Simulation summary

| crystal | space group | method | remark | formation energy [eV per atom] | lab value |
|---|---|---|---|---|---|
| ordered CdAs0.75P1.25 | P2, no. 3 | PBEsol | - | -0.1 | - |
| ordered Cs0.5K1.5AuBi | Pm, no. 6 | PBEsol | - | -0.4 | - |
| Sc4IrAg3 | P4/mmm | r²SCAN+SOC | - | -0.5 | - |
| LaAuSeTe | R-3m, no. 166 | r²SCAN+SOC | - | -1.3 | - |
| BeZn3SeTeS2 | Pmm2, no. 25 | PBEsol | - | -0.7 | - |
| NaTlO2 | R3m, no. 160 | PBEsol | - | -1.1 | - |
| ScPdAuZn | F-43m | HSE06 | - | -0.8 | - |
| TaWSe3Te | P3m1, no. 156 | HSE06+D3(BJ) | - | -0.6 | - |
| ordered GaP0.25Sb0.75 | Amm2, no. 38 | r2SCAN | - | -0.2 | - |
| Pd2Cu3In3 | P-62m, no. 189 | PBEsol | - | -0.2 | - |
| FeCo2Ga | Fm-3m, no. 225 | RPA@PBEsol | doubtful: it includes the strain energy of another functional's geometry | -0.3 | formation enthalpy = -103.2 kJ/mol (powder, 298 K, high-temperature direct synthesis calorimetry) |
| HfZr2PtS8 | C2/m, no. 12 | vdW-DF-cx | doubtful: it includes the strain energy of another functional's geometry | -1.3 | - |
| ordered Zr0.5Ti0.5As | P6_3mc, no. 186 | SevenNet-l3i5 (machine-learned potential) | - | -1.0 | - |
| Zn3Te2Cl2 | I2_13, no. 199 | HSE06 | - | -0.7 | - |
| ZnAl2SiP4 | I-42m, no. 121 | HSE06 | - | -0.6 | - |
| ZrTaC2 | P4mm, no. 99 | PBEsol | - | -0.8 | - |
| FeGa | Cmcm, no. 63 | BEEF-vdW | not the ground state | 0.0 | - |
| LaPd4Zn2 | I4/mmm, no. 139 | rMS-RPBEl | doubtful: it includes the strain energy of another functional's geometry | -0.6 | - |
| Ru2O5 | C2/m, no. 12 | LDA | doubtful: it includes the strain energy of another functional's geometry | -1.2 | - |
| Na2InAsI6 | R3, no. 146 | PET-OMAD-S (machine-learned potential) | - | -0.8 | - |
| MgRuIrGa | F-43m, no. 216 | HSE06 | - | -0.4 | - |
| KMg2Cd2P3 | R-3m, no. 166 | r²SCAN+rVV10 | - | -0.6 | - |
| BeMg3Te4 | Cm, no. 8 | SevenNet-l3i5 (machine-learned potential) | - | -0.7 | - |
| In2GeS | R-3m, no. 166 | RPA@r²SCAN | - | -0.2 | - |
| CaPd5Si | P4/mmm, no. 123 | SevenNet-l3i5 (machine-learned potential) | - | -0.6 | - |
| CaMgAgAuGa | C222_1, no. 20 | HSE06 | - | -0.4 | - |
| SrGeAs2O8 | C2/m | PBEsol | - | -1.8 | - |
| TaTi5Rh2 | P-4m2 | OFR2 | doubtful: it includes the strain energy of another functional's geometry | -0.4 | - |
| La2Pt2Al | Immm, no. 71 | r2SCAN | - | -1.1 | - |
| Cr3MnAl2 | P4mm | PBEsol | - | -0.2 | - |
| InGaNAs | R3m, no. 160 | PBEsol | - | 0.0 | - |
| ScCo2Al | Fm-3m, no. 225 | HSE06 | doubtful: the run may have ended in a false, metastable or unconverged electronic or spin state | -0.4 | - |